Calculated properties

crystal; space group; case; theory; remark; result; measured
hexagonal InS; P-6m2; with the lattice vectors of InSe; r2SCAN+rVV10; without LO-TO splitting; highest optical phonon frequency at Γ 267 cm-1; unstrained InS (Pnnm): highest zone-centre phonon = 317.6 cm⁻¹ (single crystal, 300 K, Raman scattering)
orthorhombic MgGeV2O8; Amm2; with the lattice vectors of MgSiV2O8; HSE03; -; calculated band gap 1.92 eV; -